Calculated properties

We ran r2SCAN+rVV10 on perite PbBiO2Cl and found that its volume is 19 Å³/atom. When it is measured, the volume is 19.49 Å³/atom (diffraction).

We ran B3LYP on Cu2GaAlSe2S2 [C2] and found that its volume is 21 Å³/atom.

We ran r²SCAN on Mg2In7 [P-31m] and found that its volume is 25 Å³/atom.

We ran r²SCAN on In7Ge2 [P-31m] and found that its volume is 25 Å³/atom.

When NaPt5Be4 [P4/mmm] is calculated with r²SCAN, the volume is 13 Å³/atom.

We ran r²SCAN on magnesium selenite (MgSeO3) [Pnma] and found that its volume is 11 Å³/atom.

When Y2AuIn [Fm-3m] is calculated with r2SCAN+rVV10, the volume is 25 Å³/atom.

When BaCo2N2 [I4/mcm] is calculated with r²SCAN, the volume is 16 Å³/atom.